DFT results

Crystal & Symmetry & Case & Functional & Remark & Result & experiment \\
\hline
ordered GaAs0.25Sb0.75 & P-43m & - & PET-OMat-S (machine-learned potential) & - & Hill shear modulus 29.91 GPa; E_VRH 74.08 GPa; elastic stiffness c11 74.93 GPa; elastic stiffness c12 33.34 GPa; elastic stiffness c44 38.16 GPa & - \\
Si3As4 & P-43m & - & DFT-LDA & - & Hill shear modulus 43.49 GPa; E_VRH 107.6 GPa; elastic stiffness c11 110.1 GPa; elastic stiffness c12 47.35 GPa; elastic stiffness c44 54.12 GPa & - \\
In2GaP3 & Cm & - & MACE-MPA-0 (machine-learned potential) & - & Hill shear modulus 31.83 GPa; E_VRH 82.60 GPa; Poisson's ratio from the Hill-averaged bulk and shear moduli 0.297; Vickers hardness (empirical model) 4.807 GPa; longitudinal sound speed in the polycrystalline material 5.012 km s⁻¹; vt (polycrystal) 2.691 km s⁻¹ & - \\
AlGa2SbAs2 & P3m1 & - & DFT (PBEsol) & doubtful & Hill shear modulus 31.08 GPa; E_VRH 80.05 GPa; elastic stiffness c11 106.1 GPa; elastic stiffness c12 50.51 GPa; elastic stiffness c13 31.36 GPa; elastic stiffness c33 126.7 GPa & - \\
SnGe2O6 & C2 & - & MACE-MPA-0 (machine-learned potential) & - & Hill shear modulus 16.67 GPa; E_VRH 41.19 GPa; Poisson's ratio from the Hill-averaged bulk and shear moduli 0.235; longitudinal sound speed in the polycrystalline material 3.376 km s⁻¹; vt (polycrystal) 1.986 km s⁻¹; Debye temperature (elastic) 261.6 K & - \\
Ba8As4OH2 & I4/mmm & lattice fixed to that of Ba8Sb4OH2 & DFT (PBEsol) & - & Hill shear modulus 10.37 GPa; E_VRH 27.31 GPa; elastic stiffness c11 37.45 GPa; elastic stiffness c12 31.00 GPa; elastic stiffness c13 10.42 GPa & - \\
Sc4In3N7 & R-3m & R-3m-type order, 14% pairs of dissimilar atoms & PET-OMAD-S (machine-learned potential) & - & Hill shear modulus 124.1 GPa; E_VRH 306.0 GPa; elastic stiffness c11 376.1 GPa; elastic stiffness c12 105.4 GPa; elastic stiffness c13 96.74 GPa; elastic stiffness c33 368.4 GPa & - \\
SrZrO3 (strontium zirconate) & Pm-3m & at a pressure of 5 GPa & DFT (PBEsol) & - & Hill shear modulus 101.8 GPa; E_VRH 258.1 GPa; elastic stiffness c11 386.1 GPa; elastic stiffness c12 85.34 GPa; elastic stiffness c44 77.97 GPa & SrZrO3 (perovskite, Pnma) at ambient pressure: Young's modulus 170 GPa \\
KScNb2O6 & Amm2 & - & MACE-MPA-0 (machine-learned potential) & - & Hill shear modulus 54.79 GPa; E_VRH 145.1 GPa; Poisson's ratio from the Hill-averaged bulk and shear moduli 0.324; longitudinal sound speed in the polycrystalline material 6.833 km s⁻¹; vt (polycrystal) 3.489 km s⁻¹; Debye temperature (elastic) 488.8 K & - \\
rocksalt magnesium telluride & - & initialized in the P3221 phase & DFT-LDA & - & Hill shear modulus 36.12 GPa; E_VRH 88.16 GPa & - \\
ordered BiIn0.5Ga0.5O3 & P-6m2 & - & SevenNet-0+D3(BJ) (machine-learned potential) & - & Hill shear modulus 37.14 GPa; E_VRH 102.5 GPa; elastic stiffness c11 173.4 GPa; elastic stiffness c12 126.6 GPa; elastic stiffness c13 122.7 GPa; elastic stiffness c33 197.5 GPa & - \\
SnTiS4 & P-3m1 & - & PBE+D3(BJ) & - & Hill shear modulus 26.17 GPa; E_VRH 64.48 GPa; elastic stiffness c11 138.9 GPa; elastic stiffness c12 31.91 GPa; elastic stiffness c13 12.57 GPa & - \\
ZnGeN2 (zinc germanium nitride) & R3m & - & PET-OMat-S (machine-learned potential) & - & Hill shear modulus 78.48 GPa; E_VRH 198.8 GPa; elastic stiffness c11 265.9 GPa; elastic stiffness c12 94.71 GPa; elastic stiffness c13 66.41 GPa; elastic stiffness c33 288.9 GPa & - \\
Al4PAsSb2 & P1 & - & PET-OMat-S (machine-learned potential) & - & Hill shear modulus 34.19 GPa; E_VRH 86.08 GPa & - \\
LiBS2 (lithium metathioborate) & I-42d & - & MACE-MPA-0 (machine-learned potential) & - & Hill shear modulus 39.09 GPa; E_VRH 100.8 GPa; elastic stiffness c11 140.9 GPa; elastic stiffness c12 44.38 GPa; elastic stiffness c13 63.54 GPa; elastic stiffness c33 97.51 GPa & - \\
2H-Si0.5Ge0.5 & - & - & Tersoff (force field) & - & Hill shear modulus 56.95 GPa; E_VRH 140.1 GPa; energy relative to the P-3m1 phase 1.15 meV atom⁻¹; Poisson's ratio from the Hill-averaged bulk and shear moduli 0.230; Vickers hardness (empirical model) 8.599 GPa; longitudinal sound speed in the polycrystalline material 6.425 km s⁻¹ & - \\
ordered Ga0.5Al0.5Ni & Fm-3m & - & PET-OMat-S (machine-learned potential) & - & Hill shear modulus 56.71 GPa; E_VRH 151.7 GPa; elastic stiffness c11 186.0 GPa; elastic stiffness c12 140.9 GPa; elastic stiffness c44 103.2 GPa; Poisson's ratio from the Hill-averaged bulk and shear moduli 0.338 & - \\
Cd2ZnS3 & P3m1 & - & Stillinger-Weber (force field) & - & Hill shear modulus 40.11 GPa; E_VRH 101.8 GPa; elastic stiffness c11 133.5 GPa; elastic stiffness c12 45.36 GPa; elastic stiffness c13 42.74 GPa; elastic stiffness c33 133.5 GPa & - \\
K3Cl2I & P-6m2 & - & SevenNet-l3i5+D3(BJ) (machine-learned potential) & - & Hill shear modulus 7.32 GPa; E_VRH 18.95 GPa; elastic stiffness c11 23.15 GPa; elastic stiffness c12 12.03 GPa; elastic stiffness c13 9.27 GPa; elastic stiffness c33 31.24 GPa & - \\
Nb3Hf2C2N3 & Imm2 & - & MACE-MPA-0 (machine-learned potential) & - & Hill shear modulus 78.14 GPa; E_VRH 215.1 GPa; Poisson's ratio from the Hill-averaged bulk and shear moduli 0.377; longitudinal sound speed in the polycrystalline material 6.223 km s⁻¹; vt (polycrystal) 2.770 km s⁻¹; Debye temperature (elastic) 412.9 K & - \\
alpha-silver gallium oxide & - & - & PET-MAD-S 1.6 (machine-learned potential) & - & Hill shear modulus 46.74 GPa; E_VRH 127.0 GPa; elastic stiffness c11 247.2 GPa; elastic stiffness c12 89.77 GPa; elastic stiffness c13 73.85 GPa; elastic stiffness c33 407.4 GPa & - \\
In2NAs & P-4m2 & on the lattice of In2NP & r2SCAN meta-GGA & - & Hill shear modulus 29.12 GPa; E_VRH 80.17 GPa; elastic stiffness c11 159.8 GPa; elastic stiffness c12 76.48 GPa; elastic stiffness c13 94.25 GPa; elastic stiffness c33 126.8 GPa & - \\
KTiH3 & Pm-3m & - & PET-OMat-S (machine-learned potential) & not the ground state & Hill shear modulus 27.46 GPa; E_VRH 67.66 GPa; largest normal-mode wavenumber at the simulation cell's Brillouin-zone center 1326 cm^-1; Poisson's ratio from the Hill-averaged bulk and shear moduli 0.232; longitudinal sound speed in the polycrystalline material 5.823 km s⁻¹; vt (polycrystal) 3.441 km s⁻¹ & - \\
BaPbSn2O6 & P4/mmm & - & MACE-MPA-0 (machine-learned potential) & - & Hill shear modulus 79.00 GPa; E_VRH 198.8 GPa; elastic stiffness c11 241.8 GPa; elastic stiffness c12 85.83 GPa; elastic stiffness c13 82.45 GPa; elastic stiffness c33 248.2 GPa & - \\
Ti7NiSi8 & Cm & - & MACE-MPA-0 (machine-learned potential) & - & Hill shear modulus 64.12 GPa; E_VRH 166.7 GPa & - \\
Ni4In & P-6m2 & - & PET-OMat-S (machine-learned potential) & - & Hill shear modulus 37.42 GPa; E_VRH 103.3 GPa; elastic stiffness c11 165.3 GPa; elastic stiffness c12 122.3 GPa; elastic stiffness c13 125.1 GPa; elastic stiffness c33 249.9 GPa & - \\
rocksalt hafnium nitride & Fm-3m & - & SevenNet-0 (machine-learned potential) & - & Hill shear modulus 93.22 GPa; E_VRH 251.8 GPa; elastic stiffness c11 490.0 GPa; elastic stiffness c12 175.7 GPa; elastic stiffness c44 64.78 GPa; Poisson's ratio from the Hill-averaged bulk and shear moduli 0.350 & shear modulus 141 GPa (isotropic average), Young's modulus 464 GPa (NaCl type), C11 679 GPa (295 K, neutron scattering), C12 119 GPa (295 K, neutron scattering), C44 150 GPa (295 K, neutron scattering), Poisson's ratio 0.25 (cubic) \\
W3MoSe8 & P-6m2 & - & GFN1-xTB (tight binding) & - & Hill shear modulus 34.81 GPa; E_VRH 85.29 GPa; elastic stiffness c11 167.8 GPa; elastic stiffness c12 24.02 GPa; elastic stiffness c13 10.44 GPa & - \\
cubic perovskite strontium titanate & - & - & DFT (PBEsol) & - & Hill shear modulus 117.4 GPa; E_VRH 290.6 GPa; elastic stiffness c11 348.5 GPa; elastic stiffness c12 103.1 GPa; elastic stiffness c44 114.0 GPa & shear modulus 116.8 GPa, Young's modulus 267 GPa, C11 318.1 GPa (cubic, single crystal), C12 105 GPa (cubic), C44 123.6 GPa (cubic, single crystal) \\
In4Te2SeS & P3m1 & - & PET-OMat-S+D3(BJ) (machine-learned potential) & - & Hill shear modulus 12.98 GPa; E_VRH 33.59 GPa; elastic stiffness c11 57.59 GPa; elastic stiffness c12 22.34 GPa; elastic stiffness c13 14.11 GPa; elastic stiffness c33 36.80 GPa & - \\
CsPbI3 & Pm-3m & on the lattice of CsPbBr3 & vdW-DF2 & - & Hill shear modulus 11.50 GPa; E_VRH 31.28 GPa; elastic stiffness c11 83.95 GPa; elastic stiffness c12 13.90 GPa; elastic stiffness c44 4.19 GPa & - \\
rocksalt thallium bromide & Fm-3m & - & AM05 & - & Hill shear modulus 8.31 GPa; E_VRH 22.17 GPa; elastic stiffness c11 49.76 GPa; elastic stiffness c12 8.43 GPa; elastic stiffness c44 4.03 GPa & TlBr (CsCl type, Pm-3m): shear modulus 8.79 GPa (single crystal, 300 K, Hill average of single-crystal constants, ultrasonic pulse); TlBr (Pm-3m): Young's modulus 24 GPa \\